Computed values

crystal  symmetry  case  functional  remark  result  experiment
monoclinic CdZn₃Se₃Te  Cm  -  HSE06  -  formation energy -0.74 eV per atom  -
rhombohedral ordered Pd₃Te₁.₅Se₀.₅  R3  -  TM  -  formation energy -0.33 eV per atom  -
cubic CaAlF₆  Fm3̄m  uniaxial strain ∥ [111]: +1.5%, transverse dimensions constant  vdW-DF3-opt1  -  density of states within about 0.2 eV of the Fermi level 1.382 states/eV per atom; energy relative to the unstrained cell 0.860 meV/atom; uniaxial stress, positive in tension 1.041 GPa  -
tetragonal TiRu₄Al₃  I4/mmm  -  PBEsol  -  bulk modulus 224 GPa  -
hexagonal LuZr₃  P6̄m2  -  PET-OMat-S (machine-learned potential)  without LO-TO splitting  highest zone-center phonon 157 cm⁻¹  -
AlGaO2  Imm2  -  HSE06  doubtful: it includes the strain energy of another functional's geometry  energy of mixing from GaO and AlO in the Immm structure -49.28 meV/atom  -
trigonal CdHgBe₄S₆  P3m1  -  HSE06  -  lowest optical phonon at the zone centre (negative if imaginary) 25.30 cm⁻¹  -
famatinite (Cu₃SbS₄)  -  -  r2SCAN+SOC  -  volume 19.4 Å³ per atom  volume = 19.49 Å³/atom (diffraction)